First-principles data

La3Mg2Al (#164) by r²SCAN → shear modulus 24.1 GPa, Young's modulus 59.8 GPa, Poisson ratio 0.24, density 4.55 g/cm³, hydrostatic bulk modulus 38.5 GPa, universal anisotropy index 2.2
V4GaC2P (#187) by r²SCAN → shear modulus 139 GPa, Young's modulus 340 GPa, Poisson ratio 0.22, density 5.97 g/cm³, hydrostatic bulk modulus 205 GPa, universal anisotropy index 0.31
ScZr2ZnO (#123) by r²SCAN → shear modulus 35.5 GPa, Young's modulus 97.7 GPa, Poisson ratio 0.38, density 6.08 g/cm³, hydrostatic bulk modulus 131 GPa, universal anisotropy index 4.7
Zr6NbBi2 (#189) by r²SCAN → shear modulus 28.1 GPa, Young's modulus 77.0 GPa, Poisson ratio 0.37, density 8.41 g/cm³, hydrostatic bulk modulus 100 GPa, universal anisotropy index 5.0
calcium iridate (#148) by r²SCAN → shear modulus 45.5 GPa, Young's modulus 124 GPa, Poisson ratio 0.36, density 7.37 g/cm³, hydrostatic bulk modulus 147 GPa, universal anisotropy index 0.74; vs experiment: CaIrO3 (Cmcm): bulk modulus = 180.2 GPa (powder, in situ x-ray diffraction under pressure)
SbO(PO4) (C2/c) by r²SCAN → shear modulus 52.0 GPa, Young's modulus 133 GPa, Poisson ratio 0.28, density 4.43 g/cm³, hydrostatic bulk modulus 98.1 GPa, universal anisotropy index 2.0
CaBi2ZrO6 (#146) by r²SCAN → shear modulus 21.3 GPa, Young's modulus 57.9 GPa, Poisson ratio 0.36, density 7.09 g/cm³, hydrostatic bulk modulus 63.1 GPa, universal anisotropy index 6.0
Ca5Zn4 (#12) by r²SCAN → shear modulus 8.4 GPa, Young's modulus 22.8 GPa, Poisson ratio 0.36, density 3.07 g/cm³, hydrostatic bulk modulus 21.3 GPa, universal anisotropy index 28